{"compound": "YRu2GeSi", "system": "(100) film, thickness ≈ 8 Å, Fe substituted for the outermost Ru", "method": "DFT-HSE06", "calculated band gap [eV]": 0.00}
{"compound": "tetragonal RuCo4Si5", "space_group": "P4/mmm", "system": "(110) slab, 8.0 Å thin film", "method": "DFT-r2SCAN", "surface formation energy [J m⁻²]": 0.99}
{"compound": "trigonal K2MgCoH6", "space_group": "P-3", "system": "neutral vacant potassium site, supercell size: 30 atoms", "method": "PBEsol+SOC", "density of states N(E) averaged over approximately EF ± 0.4 eV [states/eV per atom]": 0.227}
{"compound": "cubic CaSiO3 perovskite", "system": "tantalum-for-calcium substitution, 1 of 8 replaced", "method": "DFT-r2SCAN", "a-axis length [Å]": 3.576, "change in average atomic volume [%]": 0.469}
{"compound": "orthorhombic Ir2Si", "space_group": "Pnma", "system": "(001) slab, 11.5 Å thin film", "method": "DFT (LDA)", "density of states N(E) averaged over approximately EF ± 0.2 eV [states/eV per atom]": 0.642}
{"compound": "MgMn5O8", "space_group": "I-4m2", "method": "PBEsol+DMFT", "remark": "not the ground state", "largest local d moment surviving at long times in the paramagnet [μ_B]": 4.797, "largest unscreened (instantaneous) d-shell local moment [μ_B]": 4.818}
{"compound": "tetragonal Mg2WPd9", "space_group": "P4/mmm", "system": "zinc-for-magnesium substitution, 1 of 8 replaced", "method": "DFT-r2SCAN", "density of states N(E) averaged over approximately EF ± 0.4 eV [states/eV per atom]": 0.616}
{"compound": "Rh6Zn5B", "space_group": "Immm", "method": "DFT-r2SCAN", "formation energy per atom [eV atom⁻¹]": -0.36}
{"compound": "PdNiAu2Sn6", "space_group": "P21/c", "method": "DFT-HSE06", "density of states N(E) averaged over approximately EF ± 0.4 eV [states/eV per atom]": 0.334}
{"compound": "Ba2MgAu", "space_group": "R3m", "method": "DFT-r2SCAN", "a-axis length [Å]": 4.789, "cell parameter along the c axis [Å]": 25.88}
{"compound": "antiperovskite Rb3AuO", "space_group": "Pm-3m", "system": "zinc-for-gold substitution, 1 of 7 replaced", "method": "DFT-HSE06", "remark": "doubtful: it includes the strain energy of another functional's geometry", "substitutional energy [eV]": 1.70}
{"compound": "Ti2In3", "space_group": "P4/m", "method": "DFT-PBEsol", "density of states N(E) averaged over approximately EF ± 0.4 eV [states/eV per atom]": 0.668}
{"compound": "BaIn2Te4", "space_group": "I422", "system": "(100) surface, 4.2 Å film", "method": "DFT-PBEsol", "conduction band minimum below the vacuum level [eV]": 3.72}
{"compound": "rhombohedral Sr2NH", "space_group": "R-3m", "method": "DFT-PBEsol", "formation energy per atom [eV atom⁻¹]": -0.70}
{"compound": "In3AlAs2Sb2", "space_group": "P1", "system": "neutral Sb vacancy (next to 1 Al and 3 In), 32-atom cell", "method": "r²SCAN+D4", "total spin magnetic moment of the cell [μ_B]": 1, "largest atomic spin magnetic moment [μ_B]": 0.175}
{"compound": "trigonal Pd2TeSe6", "space_group": "P-31m", "system": "(0001) slab, 14.5 Å thin film", "method": "MVS", "work function [eV]": 5.44}
{"compound": "AuGaTe3", "space_group": "P-1", "method": "DFT-PBEsol", "remark": "without LO-TO splitting", "top zone-centre optical mode [cm^-1]": 225}
{"compound": "tetragonal SmTiGe", "space_group": "I4/mmm", "system": "(100) slab, 4.0 Å thin film", "method": "DFT-r2SCAN", "remark": "doubtful: the cell isn't fully relaxed", "density of states N(E) averaged over approximately EF ± 0.2 eV [states/eV per atom]": 1.348, "spin polarisation near the Fermi level [%]": 76.28, "largest atomic spin magnetic moment [μ_B]": 5.731}
{"compound": "rhombohedral Fe4NiGa2", "space_group": "R-3m", "system": "neutral carbon in an interstitial position, supercell size: 28 atoms", "method": "DFT-HSE06", "remark": "doubtful", "total spin magnetic moment of the cell [μ_B]": 43.84}
{"compound": "monoclinic Ta6Nb", "space_group": "C2/m", "system": "(100) slab, 10.3 Å thin film", "method": "HSE03", "work function [eV]": 4.15}
{"compound": "monoclinic USb2O6", "space_group": "C2/m", "expt.": "volume = 14.96 Å³/atom (diffraction)", "method": "rVV10", "V/N [Å^3/atom]": 15.3}
{"compound": "delta-Ni2Al3", "method": "DFT (LDA)", "density of states N(E) averaged over approximately EF ± 0.4 eV [states/eV per atom]": 0.283}
{"compound": "orthorhombic Si4C3Ge", "space_group": "Pmn21", "system": "arsenic-for-carbon substitution (site 1 of 3), 1 of 12 replaced", "method": "DFT-r2SCAN", "density of states N(E) averaged over approximately EF ± 0.4 eV [states/eV per atom]": 0.127}
{"compound": "TaRhCoZn", "space_group": "F-43m", "system": "(110) surface, 6.4 Å film", "method": "DFT-r2SCAN", "total magnetic moment per atom [μB per atom]": 0.22}